Computed values

| Formula | Space group | Case | Theory | Remark | Result | observed |
|---|---|---|---|---|---|---|
| K2WO4 | I-42m | - | HSE12 | - | theoretical band gap 6.41 eV | - |
| AlTiSiN | No. 186 | - | DFT-PBEsol | - | formation energy -0.49 eV/atom | - |
| CsAgHfF6 | No. 149 | [1-100], [11-20] shear strain component = +6.75% | DFT-HSE06 | without LO-TO splitting | highest zone-center phonon frequency 576 cm-1 | - |
| MgHgGe2As4 | I-4 | -2.4% uniaxial strain along [001] | r2SCANh | - | theoretical smallest direct gap 0.773 eV; energy relative to the unstrained cell 2.136 meV/atom; uniaxial stress, positive in tension -1.116 GPa | - |
| NaTe | No. 160 | - | DFT-HSE06 | - | theoretical smallest direct gap 0.912 eV | - |
| Ga3AlBN5 | R3m | - | PET-MAD-S 1.6 (machine-learned potential) | - | lowest optical phonon at the zone centre (negative if imaginary) 95.46 cm⁻¹ | - |
| BaCoRhGe2 | I-4m2 | - | DFT-PBEsol | - | resistivity times mean free path, ρλ (in the basal plane) 33.60 10⁻¹⁶ Ω m²; resistivity times mean free path, ρλ (along c) 21.04 10⁻¹⁶ Ω m²; Poisson's ratio (Hill average) 0.251; longitudinal speed of sound in a polycrystal 4.176 km/s; transverse speed of sound in a polycrystal 2.406 km/s; elastic Debye temperature 294.6 K | - |
| chalcostibite CuSbS2 | Pnma | -2.4% uniaxial strain along [010], other dimensions held | DFT-HSE06 | - | theoretical band gap 1.74 eV | unstrained CuSbS2 (Pnma): band gap = 1.4 eV (powder, diffuse reflectance) |
| Cs3BS3 | No. 176 | - | DD-r2SCANH | - | theoretical band gap 4.42 eV | - |
| In2O3 | No. 12 | - | DFT-r2SCAN | - | lowest optical phonon at the zone centre (negative if imaginary) 45.96 cm⁻¹ | - |
| Ta2WVP4 | P-6m2 | - | SevenNet-l3i5 (machine-learned potential) | - | lowest optical phonon at the zone centre (negative if imaginary) 85.24 cm⁻¹ | - |
| Sr2AgAuCo2Si4 | C222 | - | DFT-PBEsol | - | volume 17.6 Å³/atom | - |
| reidite (ZrSiO4) | No. 88 | at 5 GPa | DFT-HSE06 | - | theoretical band gap 6.03 eV | ZrSiO4 (amorphous) at ambient pressure: band gap = 6.0 eV |
| CdHgZn4Se2Te4 | No. 3 | - | DFT-r2SCAN | - | volume 25.9 Å³/atom | - |
| hexagonal graphite (C) | - | uniaxial strain ∥ [1-100]: +2% | DFT (LDA) | doubtful; without LO-TO splitting | highest zone-center phonon frequency 1589 cm-1 | unstrained C (graphite, P63/mmc): highest zone-centre phonon = 1587 cm⁻¹ (single crystal, E1u mode, infrared-active) |
| Sn2P2Te5 | No. 164 | same cell size and shape as Ge2P2Te5 | DFT (LDA) | - | lowest optical phonon at the zone centre (negative if imaginary) 45.60 cm⁻¹ | - |